Gold on the palladium site in MnCo4Pd intermetallic (space group P2/m, no. 10) (1/6 substitution) was studied in r²SCAN, where its lattice parameter along the a axis equals 4.396 Å, its unit-cell parameter b equals 2.642 Å, its c equals 6.314 Å, its average nearest-neighbor distance at the 12-coordinate dopant site equals 2.642 Å and its atomic volume change ΔΩ/Ω_0 equals 0.537 %.

the strontium scandium ruthenium oxide Sr2ScRuO6 (space group C2/m, no. 12) was studied in r²SCAN (remark: not the ground state), where its lattice parameter along the a axis equals 9.743 Å, its unit-cell parameter b equals 5.626 Å and its c equals 5.672 Å. In the lab, Sr2ScRuO6 (C2/m) shows b = 5.627 Å (powder, combined neutron and synchrotron X-ray Rietveld refinement, on the paper's own axes).

Within r²SCAN, Bi substituting for Sb in B5P2AsSb2 (space group C2) (1 in 8) is found to have a lattice parameter along the a axis of 10.88 Å, a unit-cell parameter b of 4.877 Å, a c of 7.690 Å, an average nearest-neighbor distance at the 4-coordinate dopant site of 2.317 Å and an atomic volume change ΔΩ/Ω_0 of 0.624 %.

Within r²SCAN, gold on the nickel site (site 2 of 2) in Ni6InSn intermetallic (space group P-6m2, no. 187) (1/18 substitution) is found to have a lattice parameter along the a axis of 5.287 Å, a c of 4.234 Å, an average nearest-neighbor distance at the 12-coordinate dopant site of 2.684 Å and an atomic volume change ΔΩ/Ω_0 of 2.644 %.

Within r²SCAN, antimony on the magnesium site in GeLa2MgO6 (space group R-3, no. 148) (1/7 substitution) is found to have a lattice parameter along the a axis of 5.614 Å, a c of 13.28 Å, an average nearest-neighbor distance at the 6-coordinate dopant site of 2.285 Å and an atomic volume change ΔΩ/Ω_0 of 2.977 %.

Within r2SCAN+D3(BJ), Mo4S8Se2Ti (space group Cm, no. 8) is found to have a lattice parameter along the a axis of 15.39 Å, a unit-cell parameter b of 3.225 Å, a c of 11.19 Å, a crystal density of 5.075 g cm⁻³, a mean nearest-neighbour distance of 2.411 Å and a ∠(a, c) of the conventional cell of 94.34 degrees.

the cadmium zinc oxide CdZn5O6 (space group C2/m, no. 12) was studied in r²SCAN, where its lattice parameter along the a axis equals 15.98 Å, its unit-cell parameter b equals 3.061 Å and its c equals 5.339 Å.

Sc2CS (space group P63/mmc) was studied in r²SCAN, where its lattice parameter along the a axis equals 3.448 Å, its c equals 11.93 Å, its crystal density equals 3.625 g cm⁻³, its mean nearest-neighbour distance equals 2.416 Å and its shortest interatomic distance equals 2.335 Å.